Calculated properties

In4Se3S (space group No. 8), free-standing 2D crystal, 2 layers thick by PBE+D3(BJ) (remark: doubtful) => electron affinity 4.6 eV
(100)-oriented TiMoSi2 surface (space group No. 31), 3.9-Å-thick slab by PBEsol => mean distance to the nearest neighbour 2.497 Å, distance between the film's outermost nuclei 2.292 Å, shortest distance between two atoms 2.488 Å
HfZrSe4 (space group No. 12) by HSE06@PBE (remark: doubtful: the step to a band edge, which was taken from another method's bands, may not hold here) => calculated band gap 0.9 eV
L10 PtNi (space group No. 123) by PBEsol => volume 13 Å³/atom
SrFe2As2, (101) film, about 8 Å thick, with Bi for the outermost As by LDA => work function 4.4 eV
MnFe2 (space group P-3m1), (10-10) surface, 13.6 Å film by PBEsol => mean distance to the nearest neighbour 2.358 Å, distance between the film's outermost nuclei 12.52 Å, shortest distance between two atoms 2.250 Å
In2TeSe (space group R3m) by PBE+D3(BJ) => elastic constant C44 11.06 GPa, Poisson's ratio (Hill average) 0.261
ScInGa2O6 (space group No. 146) by PBEsol => lattice constant a 5.186 Å, lattice constant c 14.01 Å
In (space group No. 64) by PBE+D3(BJ) => calculated band gap 0.0 eV; vs expt.: In (I4/mmm): band gap = 0 eV (a metal, no gap)
Ag3In (space group P-3m1), neutral In vacancy, 36-atom cell, Ag-rich by r2SCAN => defect formation energy 0.2 eV
(11-20)-oriented InAlPAs surface (space group No. 156), 4.1-Å-thick slab by PBEsol => surface energy 0.5 J/m2
LaAlSi (space group No. 109) by PBEsol => lattice constant a 4.275 Å, lattice constant c 14.60 Å; vs expt.: a = 4.308, c = 14.662 Å (body-centered tetragonal, LaPtGe-type, powder x-ray diffraction)
Sn3Si2Ge11 (space group No. 6) by r2SCAN => mean distance from Sn to its 4 nearest neighbours 2.618 Å, mean distance from Si to its 4 nearest neighbours 2.497 Å
HfSiO4 (space group Pmma) by vdW-DF-cx => volume 23 Å³/atom; vs expt.: HfSiO4 (I41/amd): volume = 10.73 Å³/atom (diffraction)
MoN (space group No. 194), neutral N_i, 32-atom supercell, N-rich conditions by rVV10 (remark: doubtful: it includes the strain energy of another functional's geometry) => defect formation energy 4.9 eV
(010)-oriented ScAlN2 surface (space group No. 59), 10.9-Å-thick slab by r2SCAN (remark: doubtful: it includes the strain energy of another functional's geometry) => surface energy 1.1 J/m2
Bi2Te3, free-standing 2D crystal by HSE06 => calculated band gap 1.4 eV
(111)-oriented bcc Fe surface (space group No. 229), 7.2-Å-thick slab by PBE => density of states within about 0.2 eV of the Fermi level 1.070 states/eV per atom, spin polarisation near the Fermi level -9.60 %, largest spin moment on one atom 2.983 μB
MoPBr, neutral P_Br in a sheet, simulation box of 36 atoms by PBE (remark: doubtful) => work function 3.7 eV
(010)-oriented cotunnite-type CaH2 surface (space group No. 62), 7.1-Å-thick slab by PBE => ionization energy 4.4 eV
ScSi2NbO8 (space group I-4m2), Ga substituting for Si (site 2 of 2), 1 in 6 by optB88-vdW (remark: doubtful: the moment doesn't fit the electron count, so bands are partly filled on this k-mesh) => calculated widest gap near the Fermi level 2.636 eV, calculated gap between filled and empty levels 0.000 eV
RhTe2 (space group Pnnm), (100) surface, 8.1 Å film by PBEsol => work function 4.6 eV
TaSiC2 (space group No. 186), N_C (3-fold site), N doping level: 25% by PBE => lattice constant a 3.216 Å, lattice constant c 10.86 Å, mean distance from the doped site to its 3 nearest neighbours 1.868 Å, change in volume per atom -2.457 %
CrMoCN (space group No. 156) by LDA (remark: doubtful: it includes the strain energy of another functional's geometry) => energy of formation -0.5 eV/atom